Simulation summary

Within revPBE, a neutral Ag-on-Ga antisite in chalcopyrite AgGaS2 (space group I-42d) (32-atom cell, from the pure elements) (remark: doubtful: it includes the strain energy of another functional's geometry) is found to have a defect formation energy of 2.95 eV.
Within PET-OMAD-S (machine-learned potential), monoclinic GeCSi10 (space group #8) (remark: doubtful: the cell and its end members may not have kept one structure) is found to have an enthalpy of mixing ΔH_mix from the C2/m end members GeSi5 and CSi5 of -71.38 meV per atom.
Within PBE+D3(BJ), a Li_i^0 center in monoclinic Si3GeO8 (space group #5) (24-atom cell, from the pure elements) is found to have a defect formation energy of -0.73 eV.
In the lab, SnSe (Fm-3m) shows a volume of 27.27 Å³/atom (diffraction). Within PBEsol, rock-salt tin monoselenide (space group #225) is found to have an atomic volume of 26.3 Å³ per atom.
In experiments on InSb (F-43m), the shear modulus is 22.1 GPa (isotropic average of measured elastic constants), the Young's modulus is 61.9 GPa (zincblende, isotropic polycrystal average), the C11 is 67.2 GPa (single crystal, 298 K, adiabatic), the C12 is 36.7 GPa (ZnS type, single crystal, adiabatic), the C44 is 30.2 GPa (cubic, single crystal, 298 K) and the Poisson's ratio is 0.27 (sphalerite). Within PET-OMat-S (machine-learned potential), zinc-blende indium antimonide (space group #216) is found to have an arithmetic mean of the Voigt and Reuss shear moduli of 16.39 GPa, a polycrystalline Young's modulus (Hill) of 42.93 GPa, an elastic stiffness coefficient c11 of 50.15 GPa, an elastic stiffness coefficient c12 of 31.21 GPa, an elastic stiffness coefficient c44 of 23.67 GPa and a Hill-averaged Poisson ratio of 0.309.
eta2-CuAl (space group #12) was studied in r²SCAN, where its average DOS within approximately ±0.2 eV of the Fermi level equals 0.192 states/eV per atom.
Experimentally, SnO (P4/nmm) has an optical gap of 4.2 eV (nanostructure, 1 layer, electron energy-loss onset). A free-standing 2D crystal of alpha-tin monoxide (space group #129) (2 layers) was studied in PBE+D3(BJ), where its calculated VBM–CBM gap equals 1.04 eV.
Within PBE, monoclinic Al7P2As2Sb3 (space group #8) is found to have a calculated max. energy gap near EF of 0.353 eV and a calculated E_gap (HOMO-LUMO) of 0.353 eV.
The (010) facet of o-hafnia (space group #29) (15.1 Å film) was studied in PBE, where its nearest-neighbor distance averaged over all atoms equals 2.063 Å, its distance between the top and bottom atomic planes of the slab equals 14.35 Å and its minimum interatomic distance equals 1.961 Å.
Within PBE, the (110) surface of TiCoCuAl (space group P4mm) (7.9 Å film) (remark: doubtful: it includes the strain energy of another functional's geometry) is found to have a surface energy of 1.59 J/m².
Within r²SCAN+D4, the (100) facet of orthorhombic Zn4HgSe4Te (space group #44) (4.2 Å film) (remark: doubtful: it includes the strain energy of another functional's geometry) is found to have a surface energy of 0.35 J/m².
hexagonal MoNbS4 (space group #187) was studied in LDA, where its average DOS within approximately ±0.4 eV of the Fermi level equals 0.363 states/eV per atom.
In the lab, ZnSe (F-43m) shows a surface energy of 0.6 J/m² ((110) face, fracture energy, fracture experiments). Within MACE-MPA-0 (machine-learned potential), the (10-10) surface of wurtzite ZnSe (space group P63mc) (3.4 Å film) is found to have a surface energy of 0.21 J/m².
The (001) surface of rock-salt YBi (space group Fm-3m) (9.4 Å film) was studied in PBEsol, where its electron work function equals 3.87 eV.
A slab model of the (010) surface of disilicon dinitride oxide (Si2N2O) (about 8 Å thick, with Sb for the outermost N) was studied in PBEsol, where its calculated Eg (direct) equals 1.351 eV.
Within PBE, trigonal MoSi2C3 (space group #156) is found to have a formation energy of 0.09 eV/atom.